Nb3CuAu2Zn6 (Cmmm), -2.4% uniaxial strain along [010] / CHGNet 0.3.0 (machine-learned potential) / lowest optical phonon at the zone centre (negative if imaginary): 23.13 cm⁻¹
Sn2CGe (Fmm2) / GGA-PBEsol / lowest optical phonon at the zone centre (negative if imaginary): 53.91 cm⁻¹
infinite-layer CaCuO2, +3% equibiaxial strain in (100) / GGA-PBEsol / lowest optical phonon at the zone centre (negative if imaginary): -81.92 cm⁻¹
PrAuSi (P63mc) / PET-OMat-S (machine-learned potential) (remark: doubtful) / lowest optical phonon at the zone centre (negative if imaginary): 41.86 cm⁻¹
InSiTe3 (P-31m), biaxially strained by +2.4% in the (0001) plane, cell otherwise fixed / rVV10 / lowest optical phonon at the zone centre (negative if imaginary): 26.86 cm⁻¹
Cu2SnCl6 (R-3) / LDA / lowest optical phonon at the zone centre (negative if imaginary): 18.54 cm⁻¹
Ca3SeC3 (P-6m2) / WC / lowest optical phonon at the zone centre (negative if imaginary): 76.59 cm⁻¹
Cd2Zn3S3Se2 (R3m) / HSE06 / lowest optical phonon at the zone centre (negative if imaginary): 30.79 cm⁻¹
Heusler TiCu2Al, biaxially strained by +1.6% in the (001) plane, cell otherwise fixed / HISS / lowest optical phonon at the zone centre (negative if imaginary): 140.5 cm⁻¹
LiNbOsSn (F-43m) / LDA / lowest optical phonon at the zone centre (negative if imaginary): 179.4 cm⁻¹ / mean electronic relative permittivity: 25.99 / long-wavelength refractive index (mean over directions): 5.098 / birefringence (extraordinary less ordinary index): 0.000
Sc3Pd2Ni (P4/mmm), under uniaxial strain of -1% in the [110] direction / MACE-MPA-0 (machine-learned potential) / lowest optical phonon at the zone centre (negative if imaginary): 72.96 cm⁻¹
Ga2AlNP2 (I-4m2), under uniaxial strain of +1.5% in the [001] direction / GGA-PBEsol / lowest optical phonon at the zone centre (negative if imaginary): 107.0 cm⁻¹ / mean lattice thermal conductivity at 300 K: 23.68 W/(m K) / lattice thermal conductivity across the c axis at 300 K: 25.94 W/(m K) / mean lattice thermal conductivity at 300 K with a single isotope of each element: 24.14 W/(m K)
K3GaP2O8 (C2/m) / MACE-MPA-0 (machine-learned potential) / lowest optical phonon at the zone centre (negative if imaginary): 64.11 cm⁻¹
Cu2Al2SeS3 (C2), +2% uniaxial deformation along [010], cell otherwise fixed / r²SCAN / lowest optical phonon at the zone centre (negative if imaginary): 75.97 cm⁻¹
TiCu3Zn4 (P4/mmm) / GGA-PBEsol / lowest optical phonon at the zone centre (negative if imaginary): 98.44 cm⁻¹ / resistivity from phonons at 300 K (in the basal plane): 19.37 μΩ cm / resistivity from phonons at 300 K (along c): 32.96 μΩ cm / electron-phonon coupling constant λ: 0.389 / electrons' mean free path at 300 K: 6.021 nm
Mg2CdZnO4 (P-4m2), pressurized to 6 GPa / GGA-PBEsol / lowest optical phonon at the zone centre (negative if imaginary): 69.50 cm⁻¹ / mean lattice thermal conductivity at 300 K: 17.59 W/(m K) / lattice thermal conductivity across the c axis at 300 K: 22.65 W/(m K) / lattice thermal conductivity along the c axis at 300 K: 7.470 W/(m K) / mean lattice thermal conductivity at 300 K with a single isotope of each element: 18.54 W/(m K)
NiAl3 (Pmmm) / LDA / lowest optical phonon at the zone centre (negative if imaginary): 133.3 cm⁻¹
BiSbV2O8 (P2), +3% equibiaxial strain in (100) / GGA-PBEsol / lowest optical phonon at the zone centre (negative if imaginary): 18.39 cm⁻¹ / mean electronic relative permittivity: 4.526 / long-wavelength refractive index (mean over directions): 2.127
half-Heusler ScAuSn (F-43m), at 3 GPa / GGA-PBEsol / lowest optical phonon at the zone centre (negative if imaginary): 161.5 cm⁻¹ / mean lattice thermal conductivity at 300 K: 13.64 W/(m K) / mean lattice thermal conductivity at 300 K with a single isotope of each element: 13.79 W/(m K) [observed: ScAuSn (F-43m) at ambient pressure: thermal conductivity = 11 W/(m K) (polycrystal, 295 K, less the electrons' part, flash diffusivity with Dulong-Petit heat capacity)]
monoclinic tungstia (P21/c) / B3LYP / lowest optical phonon at the zone centre (negative if imaginary): 35.38 cm⁻¹
Sc6CoNi3Zn2 (I4mm), +0.8% equibiaxial strain in (001) / MACE-MPA-0 (machine-learned potential) / lowest optical phonon at the zone centre (negative if imaginary): 63.89 cm⁻¹
CsRbBi2S4 (C2) / HSE06 / lowest optical phonon at the zone centre (negative if imaginary): 35.14 cm⁻¹
Y6Co4NiPd (I4/mmm), under uniaxial strain of +1.2% in the [100] direction / PET-OMat-S (machine-learned potential) / lowest optical phonon at the zone centre (negative if imaginary): 61.57 cm⁻¹
SrAu2Al3 (P6/mmm) / GGA-PBEsol / lowest optical phonon at the zone centre (negative if imaginary): 82.81 cm⁻¹
RaS2 (C2/c) / HISS / lowest optical phonon at the zone centre (negative if imaginary): 52.59 cm⁻¹
AlCu (P6/mmm), under uniaxial strain of +2.4% in the [1-100] direction / r²SCAN / lowest optical phonon at the zone centre (negative if imaginary): 85.22 cm⁻¹
LaHTe2 (P21/m) / r²SCAN / lowest optical phonon at the zone centre (negative if imaginary): 35.03 cm⁻¹ / mean electronic relative permittivity: 6.987 / long-wavelength refractive index (mean over directions): 2.643
CdZnSSe (P3m1), -2.4% equibiaxial strain in (0001) / Stillinger-Weber (force field) / lowest optical phonon at the zone centre (negative if imaginary): 40.41 cm⁻¹
ScInCaSe3 (Cmcm) / MACE-MPA-0 (machine-learned potential) / lowest optical phonon at the zone centre (negative if imaginary): 27.87 cm⁻¹
TiRuGa (P-62m) / GGA-PBEsol / lowest optical phonon at the zone centre (negative if imaginary): 104.6 cm⁻¹
Ni2GaZn (P63/mmc) / GGA-PBEsol / lowest optical phonon at the zone centre (negative if imaginary): 80.84 cm⁻¹ / resistivity from phonons at 300 K (in the basal plane): 8.697 μΩ cm / resistivity from phonons at 300 K (along c): 14.84 μΩ cm / electron-phonon coupling constant λ: 0.323 / electrons' mean free path at 300 K: 8.763 nm
MoAu6Zn (P4/mmm) / HSE06 / lowest optical phonon at the zone centre (negative if imaginary): 57.06 cm⁻¹